First-principles data

Within LDA, Cu2NF (P-4m2, No. 115) (at 5 GPa) is found to have a V/N of 10.7 Å^3/atom.

TaHf4C5 (I4/mmm, No. 139) was studied in MACE-MPA-0 (machine-learned potential), where its V/N equals 12.2 Å^3/atom.

Within PBEsol, MnP-type PtSi (+3% uniaxial strain along [001]) is found to have a V/N of 15.1 Å^3/atom. Experiment gives unstrained PtSi (Pnma) a volume of 14.79 Å³/atom (diffraction).

cubic AlLaO3 (Pm-3m, No. 221) was studied in PBEsol, where its V/N equals 10.8 Å^3/atom. As measured, AlLaO3 (Pm-3m) has a volume of 11.08 Å³/atom (diffraction).

InAl3N4 (Cm) was studied in PBEsol, where its V/N equals 11.6 Å^3/atom.

Within PBEsol, Ti2WNiSi4 (Pm) (+1.2% biaxial strain in the (001) plane) is found to have a V/N of 13.8 Å^3/atom.

ScHf4N5 (I4/m) (-3% uniaxial strain along [110]) was studied in PBEsol, where its V/N equals 11.1 Å^3/atom.

Within MEAM (force field), PtNi (Pm-3m, No. 221) is found to have a V/N of 12.8 Å^3/atom.

Within LDA, BiZnS (Pnma, No. 62) is found to have a V/N of 25.7 Å^3/atom.

Within PBEsol, K5CuSe3 (P-62m) is found to have a V/N of 34.7 Å^3/atom.

ZrHfCl8 (P2, No. 3) (+0.5% biaxial strain in the (001) plane) was studied in PET-OMAD-S+D3(BJ) (machine-learned potential), where its V/N equals 25.7 Å^3/atom.

Within PBEsol, CoVSi (F-43m, No. 216) (-1% biaxial strain in the (001) plane) is found to have a V/N of 12.7 Å^3/atom. Experimentally, unstrained CoVSi (Pnma) has a volume of 12.23 Å³/atom (293 K, diffraction).

GeSiCSn (P3m1) (+2.4% biaxial strain in the (0001) plane) was studied in PBE, where its V/N equals 19.8 Å^3/atom.

Within PBE, InAl5 (C2/m) (+3% uniaxial strain along [001]) is found to have a V/N of 18.3 Å^3/atom.

HfMg2SiO6 (R3, No. 146) (+1.2% uniaxial strain along [0001]) was studied in PBE, where its V/N equals 10.3 Å^3/atom.

TiSO5 (Pnma, No. 62) (+2% uniaxial strain along [010]) was studied in PBEsol, where its V/N equals 13.9 Å^3/atom. In the lab, unstrained TiSO5 (Pnma) shows a volume of 12.95 Å³/atom (298 K, diffraction).

AsAlN2 (P3m1, No. 156) was studied in AM05, where its V/N equals 13.8 Å^3/atom.

Within PBEsol, In3As2Sb (Cm, No. 8) is found to have a V/N of 30.3 Å^3/atom.

Within PBE, cubic VPbO3 (no spin) is found to have a V/N of 11.8 Å^3/atom. When VPbO3 (P4mm) is measured, the volume is 13.45 Å³/atom (90 K, diffraction).

Within PBE, FeCr2Mo3B (Fd-3m, No. 227) is found to have a V/N of 12.7 Å^3/atom.

Within CHGNet 0.3.0 (machine-learned potential), fluorite-type NiSi2 is found to have a V/N of 13.1 Å^3/atom. Experimentally, it has a volume of 13.17 Å³/atom (diffraction).

Within LDA, EuGe2 (P6/mmm, No. 191) (+1% biaxial strain in the (0001) plane) is found to have a V/N of 21.6 Å^3/atom.

KScTi2O6 (Pmm2) was studied in PBE, where its V/N equals 12.9 Å^3/atom.

Within PBE, ZrHfO4 (P-4m2, No. 115) (-1% biaxial strain in the (001) plane) is found to have a V/N of 11.2 Å^3/atom.

Within r²SCAN+D3(BJ), Sb3B5N8 (P3m1, No. 156) is found to have a V/N of 11.7 Å^3/atom.

ZrMnNi (Amm2) was studied in PBE, where its V/N equals 14.3 Å^3/atom.

In (I4/mmm, No. 139) (+1.2% biaxial strain in the (001) plane) was studied in PET-MAD-S 1.6 (machine-learned potential), where its V/N equals 26.2 Å^3/atom. In experiments on unstrained In (I4/mmm), the volume is 26.02 Å³/atom (diffraction).

Within PET-MAD-S 1.6 (machine-learned potential), Ni2Ge (P63/mmc, No. 194) (+1% biaxial strain in the (0001) plane) is found to have a V/N of 11.6 Å^3/atom.

Within PBE, GaAl4P5 (I-4m2) (+1% biaxial strain in the (001) plane) is found to have a V/N of 21.1 Å^3/atom.

Within PBE, LaCdGa (P-6m2) is found to have a V/N of 25.8 Å^3/atom.

Within PBEsol, MnHfSr2O6 (P4/mmm, No. 123) (remark: not the ground state) is found to have a V/N of 12.4 Å^3/atom.

Within PET-MAD-S 1.6+D3(BJ) (machine-learned potential), Na5Cl4Br (R-3m, No. 166) (+2.4% biaxial strain in the (0001) plane) is found to have a V/N of 22.7 Å^3/atom.